Simulation summary

DFT (PBE) run on A-type lutetium(III) oxide, lead on the lutetium site (Pb(Lu)), -1.5% (0001) epitaxial strain, dopant fraction 1/12 (remark: doubtful) finished: net spin magnetisation per cell = 0.928 μ_B
DFT (PBE) run on Bi3MgLi4 [I4/mmm] finished: Γ-point frequency of the computational cell's topmost phonon branch = 262.6 cm-1
DFT (PBEsol) run on ordered PbS0.25Se0.75 [R-3m], antimony on the selenium site (Sb(Se)) (site 1 of 2), 1 out of 12 finished: substitution energy E_sub = 1.79 eV
DFT (PBE) run on Sn4Pd(001) surface [Ccce], thickness t = 6.5 Å finished: average nearest-neighbor distance ⟨dNN⟩ = 2.669 Å, slab thickness d between the centres of the outermost atoms = 4.893 Å, shortest interatomic contact = 2.659 Å
LAK run on C15 V2Zr [Fd-3m], titanium on the zirconium site (Ti(Zr)), with 25% titanium finished: DOS near EF (about ±0.4 eV) = 1.770 states/eV per atom
DFT (PBE) run on MgSiO3 (magnesium metasilicate) [C2/m] finished: V/N = 9.4 Å^3/atom [experiment: MgSiO3 (Pbca): volume = 10.42 Å³/atom (diffraction)]
Stillinger-Weber (force field) run on Zn4CdHgS6 [Pm] finished: transverse sound velocity vt of the polycrystalline aggregate = 2.530 km/s, Debye temperature from elastic constants = 303.8 K
rev-vdW-DF2 run on PtTaSe4 [P-3m1] finished: DOS near EF (about ±0.4 eV) = 0.344 states/eV per atom
PBEsol+D3(BJ) run on B2AsSb(11-20) surface [P3m1], thickness t = 7.1 Å finished: ionisation energy = 5.00 eV
DFT-LDA run on In3NAsSb [P3m1], silicon on the arsenic site (Si(As)), 1 out of 4 (remark: doubtful: it includes the strain energy of another functional's geometry) finished: substitution energy E_sub = 1.13 eV
DFT (PBE) run on ZnPdSrSi2(100) surface [I-4m2], thickness t = 8.5 Å finished: vacuum work function = 3.79 eV
DFT (PBEsol) run on NbTa2N3 [P-62c], neutral nitrogen self-interstitial (N(i)), 36-atom cell, chemical potentials of the pure elements finished: defect formation energy = 0.79 eV